DFT results

Calculations on magnesium indate (MgIn2O4) in #139 with r2SCAN meta-GGA yield a volume per atom of 11.5 Å3/atom. With EAM (force field), we obtain for Ni2Co2FeAl3 in #107 (+1.6% uniaxial strain along [100]) a volume per atom of 12.8 Å3/atom. Calculations on Ni3CoO4 in #10 with rigid-ion Morse (force field) yield a volume per atom of 9.3 Å3/atom. With DFT (PBEsol), we obtain for ZnPbSSe in R3m a volume per atom of 21.9 Å3/atom. Calculations on rocksalt caesium fluoride in #225 with revPBE yield a volume per atom of 28.7 Å3/atom. Measurements on CsF (Fm-3m) find a volume of 27.11 Å³/atom (diffraction). Calculations on Rb2Ge2Cl3Br3 in #115 with SevenNet-l3i5 (machine-learned potential) yield a volume per atom of 32.1 Å3/atom. With PBEsol+D3(BJ), we obtain for GaInTe2 in #187 a volume per atom of 30.3 Å3/atom. With DFT (PBE), we obtain for GaIr2Sb in #187 a volume per atom of 18.3 Å3/atom. With DFT (PBEsol), we obtain for Ba2CaWO6 in I4/m a volume per atom of 14.7 Å3/atom. In experiments on it, the volume is 14.76 Å³/atom (diffraction). Calculations on MoIrO5 in #38 (+1.6% biaxial strain in the (001) plane) with PET-OMat-S (machine-learned potential) yield a volume per atom of 13.7 Å3/atom. With DFT (PBE), we obtain for NiCoW2 in #47 a volume per atom of 13.3 Å3/atom. With DFT (PBE), we obtain for MoHfSi in #62 a volume per atom of 16.7 Å3/atom.